GGA-PBE run on Co2MoAs12 (space group C2/c, no. 15) finished: formation enthalpy = -0.13 eV per atom
GGA-PBE run on rock-salt ZrN, -2.4% strain applied along the [001] axis finished: density = 7.318 g cm⁻³, mean distance to the closest neighbouring atom = 2.242 Å, minimum first-shell distance around N = 2.242 Å, largest N–ligand distance in the first coordination shell = 2.308 Å, ⟨ε_⊥⟩ = 0.468 %; vs experiment: unstrained ZrN (rocksalt, Fm-3m): density 7.3 g/cm³ (X-ray density)
GGA-PBEsol run on fluorite-type LuH2 (space group Fm-3m, no. 225), (001)-plane biaxial strain: -1% (remark: without LO-TO splitting) finished: ω_max(Γ) = 1220 1/cm; vs experiment: unstrained LuH2 (Fm-3m): highest zone-centre phonon 1200 cm⁻¹ (powder, Raman spectroscopy)
PET-OMAD-S (machine-learned potential) run on NbTa5C6 (space group C2/m, no. 12) finished: volume per atom = 11.0 Å³/atom
rev-vdW-DF2 run on ReSnSe4 (space group P3m1, no. 156) finished: formation enthalpy = -0.09 eV per atom
GGA-PBEsol run on In2NiS4 thiospinel finished: a = 10.37 Å, density = 4.963 g cm⁻³, mean distance to the closest neighbouring atom = 2.325 Å; vs experiment: a = 10.464 Å (spinel), density 4.8 g/cm³ (inverse spinel)
DFT-LDA run on ZrBr4 (space group P2/c, no. 13), (001)-plane biaxial strain: -1.5% (remark: doubtful) finished: directionally averaged hole effective mass (harmonic mean) = 0.888 m0
GGA-PBEsol run on TlAgSe (space group Pnma, no. 62) finished: directionally averaged hole effective mass (harmonic mean) = 0.613 m0, Hill-averaged shear modulus G_H = 14.28 GPa, isotropic Young's modulus in the Voigt–Reuss–Hill (VRH) scheme = 39.36 GPa, Poisson's ratio (Hill) = 0.378, polycrystalline P-wave velocity = 2.802 km s⁻¹
PBE0@PBE run on kesterite ZnAg2SiSe4 finished: calculated E_gap = 2.43 eV
GGA-PBEsol run on CuAu-ordered GaP0.5As0.5, +1% strain applied along the [001] axis finished: softest optical mode frequency at q = 0 (negative if unstable) = 85.43 1/cm
GGA-PBEsol run on zinc-blende TiC finished: volume per atom = 12.9 Å³/atom; vs experiment: TiC (Fm-3m): volume 10.13 Å³/atom (diffraction)
GGA-PBEsol run on InKSTe (space group Pmm2, no. 25) finished: average DOS within approximately ±0.2 eV of the Fermi level = 0.061 states/eV per atom